compound; space group; case; functional; result; measured
CuSc₃O₅; Pbam; element: Cu; harmonic phonons in HSE06 (as a correction to r2SCAN's); "rms vibrational amplitude of copper along a single axis at 0 K with the HSE06 hybrid functional 0.0519 Å; rms vibrational amplitude of copper along a single axis at 298 K with the HSE06 hybrid functional 0.118 Å"; -
MgMnO₂; R3̄m; -; r2SCAN+U, quasi-harmonic to first order; "r2SCAN+U mean linear CTE at room temperature 11.5 ppm/K; average linear CTE (300–1000 K, r2SCAN+U) 13.3 ppm/K; mode-averaged Gruneisen parameter ⟨γ⟩ at room temperature calculated with r²SCAN+U 1.66; αK_T at room temperature from r²SCAN+U 5.42 MPa/K"; -
CdAl2O4; Pnma; (100) surface; DFT (r2SCAN); ionization potential 4.90 eV; -
alpha-WB; I41/amd; -; DFT (PBEsol); B0 362 GPa; bulk modulus 381 GPa (powder, radial X-ray diffraction in a diamond anvil cell to 36 GPa)
Ti₄GaC₃ MAX phase; -; -; DFT (r2SCAN); "current spin polarization (I_maj − I_min)/(I_maj + I_min) 0.00 %; lowest intraband plasma frequency over all polarization directions 1.64 eV; maximum plasma frequency over all directions 3.66 eV; ρ × λ 23.3 10⁻¹⁶ Ω m²; resistivity–mean free path product along the most favorable axis 17.2 10⁻¹⁶ Ω m²; resistivity times electron mean free path along the axis where the product is largest 76.9 10⁻¹⁶ Ω m²"; -
ScPd₅As; P4/mmm; (001) face; DFT (r2SCAN); γ_surf 1.25 J/m²; -
SrTeO3; Pnnm; -; r2SCANh; calculated bandgap 4.42 eV; -
SbSiTe₃; R3̄; -; DD-r2SCANH with spin-orbit coupling; calculated bandgap 0.73 eV; band gap 0.6 eV (powder, optical absorption edge)